{"formula": "K6Au2PbO2", "sg": "No. 227", "xc": "r2SCAN+rVV10", "enthalpy of formation [eV per atom]": -0.8}
{"formula": "Ti2Sn", "sg": "P63/mmc", "xc": "r²SCAN", "enthalpy of formation [eV per atom]": -0.4}
{"formula": "Fe3Ga2Te2", "sg": "No. 12", "xc": "r²SCAN", "enthalpy of formation [eV per atom]": 0.0}
{"formula": "Cu7ScAl6O14", "sg": "No. 148", "xc": "HSEsol", "enthalpy of formation [eV per atom]": -2.3}
{"formula": "Rb2GdLuO4", "sg": "No. 10", "xc": "HSE", "enthalpy of formation [eV per atom]": -2.7}
{"formula": "silver monoiodide", "sg": "No. 139", "xc": "HSE06+D3", "enthalpy of formation [eV per atom]": -0.3, "experiment": "AgI (iodargyrite, P63mc): formation enthalpy -61.8 kJ/mol, or -0.32 eV/atom (298 K)"}
{"formula": "Mg5Tl2In12Si5Sb2As2P20", "sg": "No. 5", "xc": "r²SCAN", "enthalpy of formation [eV per atom]": -0.4}
{"formula": "Pd5Pb3", "sg": "No. 15", "xc": "revTPSS", "enthalpy of formation [eV per atom]": -0.3}
{"formula": "La3ZnAlSeS6", "sg": "No. 173", "xc": "r2SCAN+rVV10", "enthalpy of formation [eV per atom]": -1.9}
{"formula": "tungsten sulfide selenide", "sg": "No. 187", "xc": "r²SCAN", "enthalpy of formation [eV per atom]": -0.7}
{"formula": "Ta5W4C10", "sg": "No. 2", "xc": "r²SCAN", "enthalpy of formation [eV per atom]": -0.2}
{"formula": "CaPdAl6", "sg": "No. 123", "xc": "r²SCAN", "enthalpy of formation [eV per atom]": -0.4}
{"formula": "Zn3SnAs2Te2", "sg": "No. 115", "xc": "r2SCAN+rVV10", "enthalpy of formation [eV per atom]": -0.4}
{"formula": "Ti3Mo2GeC4", "sg": "P63/mmc", "xc": "r²SCAN", "enthalpy of formation [eV per atom]": -0.7}
{"formula": "zinc metaborate", "sg": "No. 82", "case": "treated as non-magnetic", "xc": "r2SCAN+U", "enthalpy of formation [eV per atom]": -2.4}
{"formula": "NaSrBi6", "sg": "No. 225", "xc": "r2SCAN+rVV10", "enthalpy of formation [eV per atom]": -0.3}
{"formula": "CsCl-type YZn", "xc": "r²SCAN", "enthalpy of formation [eV per atom]": -0.4, "experiment": "formation enthalpy -89.79 kJ/mol (powder, 298 K, zinc vapour pressure by dew point)"}
{"formula": "BaGe", "sg": "P212121", "xc": "r²SCAN", "enthalpy of formation [eV per atom]": -0.7}
{"formula": "KPdAs2", "sg": "No. 10", "xc": "r2SCAN+rVV10", "enthalpy of formation [eV per atom]": -0.5}
{"formula": "disodium ditungstate", "sg": "No. 64", "xc": "r²SCAN", "enthalpy of formation [eV per atom]": -2.3, "experiment": "formation enthalpy -2401 kJ/mol"}
{"formula": "Si3P4", "sg": "Pmn21", "xc": "LAK", "enthalpy of formation [eV per atom]": -0.1}
{"formula": "calcium pyrovanadate", "sg": "No. 92", "xc": "r²SCAN", "enthalpy of formation [eV per atom]": -3.0, "experiment": "Ca2V2O7 (P-1): formation enthalpy -3083 kJ/mol (298 K, Kubaschewski's thermochemical tables)"}
{"formula": "LiSrMgGaSe4", "sg": "No. 82", "xc": "r²SCAN", "enthalpy of formation [eV per atom]": -1.4}
{"formula": "Zr3SbO8", "sg": "No. 1", "xc": "r²SCAN", "enthalpy of formation [eV per atom]": -3.1}
{"formula": "Sr2InTaO6", "sg": "No. 14", "xc": "HSE", "enthalpy of formation [eV per atom]": -2.8}
{"formula": "Zr2Fe3Ni", "sg": "No. 215", "xc": "r²SCAN", "enthalpy of formation [eV per atom]": -0.2}
{"formula": "Sr5Bi2Te2", "sg": "No. 64", "xc": "r2SCAN+rVV10", "enthalpy of formation [eV per atom]": -1.5}
{"formula": "NaCl-type magnesium selenide", "xc": "r2SCAN+rVV10", "enthalpy of formation [eV per atom]": -1.5, "experiment": "formation enthalpy -272 kJ/mol, or -1.41 eV/atom (NaCl type (B1), 298 K)"}
{"formula": "β-oxovanadium(V) phosphate", "xc": "r²SCAN", "enthalpy of formation [eV per atom]": -2.4, "experiment": "VO(PO4) (phase not stated): formation enthalpy -1658.5 kJ/mol (298 K)"}
{"formula": "Y3Zr2PbSn2", "sg": "Cmcm", "xc": "r²SCAN", "enthalpy of formation [eV per atom]": -0.7}
{"formula": "RbScO2", "sg": "No. 166", "xc": "r²SCAN", "enthalpy of formation [eV per atom]": -2.9}
{"formula": "sodium tetrasilicate", "sg": "No. 2", "xc": "r2SCAN+rVV10", "enthalpy of formation [eV per atom]": -2.8}